rhombohedral Cd$_3$Mn$_2$Te$_5$ (R$\bar{3}$m, rhombohedral), spins alternating (10-10) planes / HSE06 / computed band gap: 0.0 eV
2H-SiC (P63mc), started as wurtzite / PBE0+D3(BJ)-ATM / computed band gap: 3.9 eV; vs expt.: band gap = 3.2 eV (2H)
tetragonal Cs$_2$SnGeI$_6$ (P4/m, tetragonal), -1% uniaxial strain along [100] / HSE06@PBE / computed band gap: 0.6 eV; vs expt.: Cs2SnGeI6 (alloy, R3m): band gap = 1.5 eV (film, optical absorption)
hexagonal Fe$_3$TlSe$_3$ (P6$_3$/m, hexagonal) / r2SCAN / computed band gap: 0.0 eV
orthorhombic ZrHfS$_4$ (Pmmn, orthorhombic) / HSE06@PBE / computed band gap: 1.7 eV
černýite (CCdTS), +2.4% biaxial strain in the (001) plane, other dimensions held / PBE+D3 / computed band gap: 0.0 eV; vs expt.: unstrained Cu2CdSnS4 (I-42m): band gap = 1.41 eV
tetragonal NiCu$_3$Al$_4$ (P4/mmm, tetragonal), -0.75% biaxial strain in the (110) plane / PBEsol / computed band gap: 0.0 eV
geikielite (MgTiO3) (R-3) / PBE / computed band gap: 3.5 eV; vs expt.: band gap = 3.7 eV (298 K)
tetragonal PbSn$_5$O$_6$ (P4mm, tetragonal), +3% biaxial strain in the (001) plane, other dimensions held / PBE0@PBE / computed band gap: 1.9 eV
CuIn (R-3m) / WC / computed band gap: 0.0 eV
TiPO$_3$, nanosheet / PBEsol / computed band gap: 0.0 eV
hexagonal Co$_6$ZrSiGe$_5$ (P$\bar{6}$m2, hexagonal) / PBEsol / computed band gap: 0.0 eV
PbAl2HfO6 (R32) / PBE0@PBE / computed band gap: 4.5 eV
tetragonal tungsten triselenide (P$\bar{4}$2$_1$m, tetragonal), +1.6% biaxial strain in the (001) plane, other dimensions held / HSE06 / computed band gap: 0.8 eV
trigonal PbAlSiH (P3m1, trigonal), on the lattice of BaAlSiH / LDA / computed band gap: 0.0 eV
trigonal GaAl$_2$N$_3$ (P3m1, trigonal) / GW (G0W0@PBE) / computed band gap: 4.0 eV; vs expt.: GaAl2N3 (alloy, P63mc): band gap = 4.87 eV (film, optical transmittance and reflectance)
monoclinic BiSbTe$_3$ (C2/m, monoclinic) / LDA (VWN) / computed band gap: 0.0 eV
HfZrO4 (P21/c) / HSE06@PBE / computed band gap: 5.8 eV
CaF2-type nickel disilicide, +1% biaxial strain in the (111) plane / WC / computed band gap: 0.0 eV
trigonal Ta$_2$Nb$_2$CN$_3$ (P3m1, trigonal), +0.5% biaxial strain in the (0001) plane / PBEsol / computed band gap: 0.0 eV
cubic zirconium mononitride, +3% uniaxial strain along [111], other dimensions held / PBE / computed band gap: 0.0 eV; vs expt.: unstrained ZrN (NaCl type, Fm-3m): band gap = 0 eV (a metal, no gap)
trigonal Te (P3121), +0.75% shear strain between [1-100] and [11-20] / PBE+D3(BJ) / computed band gap: 0.0 eV; vs expt.: unstrained Te (hexagonal, P3121): band gap = 0.33 eV
orthorhombic SnGe$_3$Si$_2$N$_8$ (Imm2, orthorhombic), -2% biaxial strain in the (001) plane / HSE06@PBE / computed band gap: 3.5 eV
AgCuTa2O6 (R32), +1% uniaxial strain along [0001] / PBEsol / computed band gap: 0.8 eV